MEAM (force field) gives PdNi2 [Immm] a volume per atom of 12.4 Å^3/atom. PET-OMat-S (machine-learned potential) predicts that MoCo2Ni [I-4m2] has a volume per atom of 11.7 Å^3/atom. HSE06 hybrid DFT predicts that B1 CdO has a volume per atom of 13.0 Å^3/atom. As measured, it has a volume of 12.95 Å³/atom (diffraction). DFT-LDA gives RuBC [Amm2] a volume per atom of 8.8 Å^3/atom. MACE-MPA-0 (machine-learned potential) gives Gd2Ni8SiGe [Immm] a volume per atom of 14.0 Å^3/atom. CHGNet 0.3.0 (machine-learned potential) gives V2O3 [C2/m] (remark: doubtful: it relaxed to a cell whose proportions differ from the given one's by over 8%) a volume per atom of 11.0 Å^3/atom. Measurements on V2O3 (R-3c) find a volume of 9.88 Å³/atom (diffraction). GGA-PBEsol predicts that In2AlP3 [Cm] has a volume per atom of 23.6 Å^3/atom. MACE-MPA-0 (machine-learned potential) gives Y6In3O2 [I4/mmm] a volume per atom of 24.8 Å^3/atom. PET-MAD-S 1.6 (machine-learned potential) predicts that Ag2ZnAsSe2S2 [C2] has a volume per atom of 23.9 Å^3/atom. r2SCAN meta-GGA predicts that CrRuPt4 [Amm2] (remark: doubtful) has a volume per atom of 14.9 Å^3/atom. HSE06 hybrid DFT predicts that Ru4Sb3AsS4 [P1] has a volume per atom of 17.6 Å^3/atom. GGA-PBEsol predicts that Ca3Ni7Si2 [R-3m] has a volume per atom of 14.3 Å^3/atom. r2SCAN meta-GGA gives Nb5VCr2 [C2] a volume per atom of 15.8 Å^3/atom. HSE06 hybrid DFT predicts that NaLiCa2In2F12 [P3] has a volume per atom of 11.4 Å^3/atom. EAM (force field) predicts that MgAg2Cu [I4/mmm] has a volume per atom of 17.0 Å^3/atom. GGA-PBEsol predicts that In2Se [P21/m] has a volume per atom of 25.9 Å^3/atom. r2SCAN meta-GGA gives VMoAs4 [Cm] a volume per atom of 16.5 Å^3/atom. MACE-MPA-0 (machine-learned potential) gives CsYMnBr6 [P312] a volume per atom of 42.1 Å^3/atom. r2SCAN+rVV10 predicts that Mo3SeS3Te2 [Cm] has a volume per atom of 20.7 Å^3/atom. HSE06 hybrid DFT gives Zr4MoGe3 [I4/mcm] a volume per atom of 18.3 Å^3/atom. SevenNet-0+D3(BJ) (machine-learned potential) gives Ba4AgAuO4F2 [C2/m] a volume per atom of 23.2 Å^3/atom. SevenNet-0+D3(BJ) (machine-learned potential) predicts that In3GaSe2S2 [Pm] has a volume per atom of 26.8 Å^3/atom. GGA-PBEsol gives orthorhombic AgGaSe2 a volume per atom of 24.3 Å^3/atom. In experiments on AgGaSe2 (I-42d), the volume is 24.26 Å³/atom (diffraction). Stillinger-Weber (force field) gives Hg2Zn2STe3 [P1] a volume per atom of 28.7 Å^3/atom. r2SCAN meta-GGA gives Ca2Ir2In [P4/mbm] a volume per atom of 21.8 Å^3/atom. HSE06 hybrid DFT predicts that MgAgPdZn [Pmmm] (remark: doubtful: it relaxed to a cell whose proportions differ from the given one's by over 8%) has a volume per atom of 16.0 Å^3/atom. r2SCAN meta-GGA gives BaZn2Al2Ga3 [Cm] a volume per atom of 20.0 Å^3/atom. HSE06 hybrid DFT gives Sr2RhH5 [I4mm] a volume per atom of 13.8 Å^3/atom. r2SCAN meta-GGA predicts that TaO [Pm-3m] has a volume per atom of 12.4 Å^3/atom. Measurements on TaO (Fm-3m) find a volume of 10.50 Å³/atom (diffraction). r2SCAN meta-GGA predicts that BaMgAuSi2 [F222] has a volume per atom of 21.9 Å^3/atom. r2SCAN+D3(BJ) gives 1T-NbS2 [P-3m1] a volume per atom of 19.3 Å^3/atom. MACE-MPA-0 (machine-learned potential) predicts that YIrGe [Pnma] has a volume per atom of 19.0 Å^3/atom.